tetragonal LaZnPO in P4/nmm, tetragonal, neutral phosphorus vacancy defect (VP), -2.4% biaxial strain in the (001) plane of the ordered structure, 32-atom supercell / GGA-PBE (remark: doubtful: the moment doesn't fit the electron count, so bands are partly filled on this k-mesh) / net spin moment of the cell 0.784 μB / largest spin moment on one atom 0.042 μB
orthorhombic TiTaGe2Si2(110) surface in F222, orthorhombic, 6.3 Å thick film / GGA-PBEsol / mean distance to the nearest neighbour 2.456 Å / distance between the film's outermost nuclei 5.951 Å / shortest distance between two atoms 2.409 Å
alpha-quartz SiO2 in P3121, Ga substituting for Si, 1 in 9 / GGA-PBE / lattice constant a 5.085 Å / lattice constant c 5.553 Å / mean distance from the doped site to its 4 nearest neighbours 1.828 Å / change in volume per atom 3.968 %
cubic MoRu2Al in Fm-3m, cubic / GGA-PBEsol / volume 13.9 Å³/atom
tetragonal LaSi2NbO8 in I-4m2, tetragonal / r²SCAN / lattice constant a 6.889 Å / lattice constant c 5.997 Å
orthorhombic MgAl2 in Cmmm, orthorhombic, neutral aluminum vacancy defect (VAl) (site 3 of 3), 36-site supercell / GGA-PBEsol / density of states within about 0.4 eV of the Fermi level 0.419 states/eV per atom
trigonal SnGe4Si in P3m1, trigonal, indium replacing tin (InSn), sublattice concentration 1/4 / GGA-PBE (remark: doubtful: it includes the strain energy of another functional's geometry) / substitution energy 0.23 eV
orthorhombic Ti2CN(100) surface in Pmmn, orthorhombic, 6.0 Å thick film / GGA-PBEsol / work function 3.75 eV
rhombohedral NaTiAsCl(11-20) surface in R3m, rhombohedral, 3.5 Å thick film / DFT-LDA / density of states within about 0.2 eV of the Fermi level 0.985 states/eV per atom
AlB3N4 in P-43m / PBEsol+D3(BJ) (remark: doubtful: it includes the strain energy of another functional's geometry) / energy of mixing from BN and AlN in the F-43m structure 299.3 meV/atom
tetragonal Ge2Si in I-4m2, tetragonal / PET-MAD-S 1.6 (machine-learned potential) / formation energy 0.01 eV/atom
2H-AlP(11-20) surface, 3.9 Å thick film / r2SCAN+D3(BJ) / calculated smallest direct gap 2.740 eV [measured: bulk AlP (phase not stated): smallest direct gap 3.62 eV (77 K)]
WSSe in R3m, sheet, 1 layer / DFT-LDA / calculated smallest direct gap 1.796 eV [measured: WSSe (alloy, P63/mmc): optical gap 1.77 eV (1 layer, micro-photoluminescence peak)]
orthorhombic ordered Si1.5Ge0.5C(110) surface in C2221, orthorhombic, 9.1 Å thick film / GGA-PBEsol / electron affinity 4.29 eV
MoSeTe in R3m / r²SCAN / hole mass (harmonic mean over directions) 0.970 m_e
InAl4Sb5 in R3m, (11-20) surface, 8.9 Å film / revPBE (remark: doubtful: it includes the strain energy of another functional's geometry) / surface energy 0.43 J/m2